{"compound": "K3Cr2P3S12", "space_group": "P21/c", "method": "vdW-DF2", "atomic volume [Å3/atom]": 28, "measured": "volume 26.15 Å³/atom (diffraction)"}